We ran PBE+D3 on sanbornite (BaSi2O5) and found that its static dielectric constant is 8.2. As measured, BaSi2O5 (Pnma) has a static permittivity of 6.7 (polycrystal, 92% dense, Hakki-Coleman resonator).
We ran DFT-PBEsol on MgNb2O6 (Pbcn) and found that its static dielectric constant is 22.3. In the lab, MgNb2O6 (Pbcn) shows a static permittivity of 21.4 (ceramic, microwave frequency).